| compound | symmetry | case | theory | volume [Å³/atom] | measured |
|---|---|---|---|---|---|
| RuSrBa2S6 | I4/m | - | DFT-PBEsol | 24.0 | - |
| ZrSn2S5Se | P3m1 | +1.6% biaxial strain in the (0001) plane | SCAN+rVV10 | 24.0 | - |
| InCdBiBr4Cl2 | C2 | - | r2SCAN+SOC | 34.7 | - |
| zinc-blende ZnSe | F-43m | at 2 GPa | DFT (LDA) | 21.0 | ZnSe (F-43m) at ambient pressure: volume 22.55 Å³/atom (diffraction) |
| ordered MgTe0.5Se0.5 | P-4m2 | - | DFT (LDA) | 28.6 | - |
| Hf2Zr4Ni5Ru | I4mm | - | SevenNet-l3i5 (machine-learned potential) | 16.7 | - |
| AgCu3Ba2O4 | C2/m | at p = 4.5 GPa | DFT-HSE06 | 16.2 | - |
| VCu3S4 | P-43m | - | optB88-vdW | 18.5 | volume 19.59 Å³/atom (diffraction) |
| InB3N4 | P-43m | - | DFT-PBEsol | 8.0 | - |
| Li2GeSe3 | Imm2 | (001) in-plane biaxial strain of +2% | DFT-HSE06 | 24.0 | - |
| trirutile Bi2MgO6 | - | (001) in-plane biaxial strain of -1% | DFT-r2SCAN | 12.6 | - |
| Mn2Au3Cu | P4/mmm | - | DFT-PBEsol | 15.0 | - |